LDA run on ordered Sn0.5Ge0.5 (P-6m2, #187), uniaxial [0001] strain of -1% finished: mean atomic volume = 27.9 Å3/atom
LDA run on ZrTiPbO2 (Cmcm, #63) finished: D(E) averaged from about 0.2 eV below to about 0.2 eV above EF = 0.720 states/eV per atom, max. atomic spin moment ms = 0.000 μB
PET-MAD-S 1.6 (machine-learned potential) run on Sc4AuIn3 (P4/mmm, #123) finished: Hill shear modulus = 33.17 GPa, E_Hill = 85.04 GPa, elastic modulus C11 = 102.9 GPa, elastic modulus C12 = 27.53 GPa, elastic modulus C13 = 58.49 GPa, elastic modulus C33 = 97.12 GPa
r2SCAN run on ordered HgS0.25Te0.75 (Cm, #8) (remark: without LO-TO splitting) finished: highest Γ-point phonon frequency = 240 1/cm
PBEsol run on K2SCl4IBr (I4) (remark: without LO-TO splitting) finished: highest Γ-point phonon frequency = 338 1/cm
HISS run on MoSn2S6 (R-3) finished: calculated E_gap = 0.00 eV
optB88-vdW run on MgRhPdGa (F-43m) finished: lowest zone-centre optic mode frequency (negative when imaginary) = 142.4 1/cm
HSE12s run on paramontroseite VO2, (010) in-plane biaxial strain of -2.4% finished: mean atomic volume = 10.2 Å3/atom; vs expt.: unstrained VO2 (Pnma): volume = 11.21 Å³/atom (diffraction)
optB88-vdW run on SrPt4Ag (F-43m, #216) finished: mean atomic volume = 19.0 Å3/atom
PBEsol+D3 run on LiRb2TeF (P4/mmm) finished: mean atomic volume = 27.4 Å3/atom
PBEsol run on YAuO2 (R-3m) finished: calculated E_gap = 2.56 eV
HSE06 run on OsIn3 (P42/mnm) finished: calculated E_gap = 0.79 eV